Calculations on tetragonal FeRuCo3Ni3 (P-4m2) (uniaxially strained by +1% along [100]) with DFT (PBE) yield a calculated band gap of 0.0 eV.
With DFT (PBE), we obtain for cubic ZnCd3O4 (P-43m) (+0.5% (001) biaxial strain) a calculated band gap of 0.0 eV. In the lab, unstrained ZnCd3O4 (alloy, Fm-3m) shows an optical gap of 2.8 eV.
With DFT (PBE), we obtain for tetragonal GeSi3 (P-4m2) a calculated band gap of 0.4 eV.
Calculations on SnO2 (P3221) (on the lattice of TiO2) with hybrid DFT (HSE06) yield a calculated band gap of 3.6 eV. In the lab, unstrained SnO2 (P42/mnm) shows a band gap of 3.6 eV (300 K, optical).
Calculations on tetragonal ScGaAl2N4 (P-42m) with HSEsol yield a calculated band gap of 4.3 eV.
With DFT (PBE), we obtain for tetragonal Ga2AlAs3 (I-4m2) a calculated band gap of 0.6 eV.
Calculations on trigonal LaYO3 (P-3m1) (+3% (0001) biaxial strain) with PBE0@PBE yield a calculated band gap of 6.3 eV.
Calculations on tetragonal AlNbO4 (P-4m2) with HSE06@PBE yield a calculated band gap of 4.3 eV.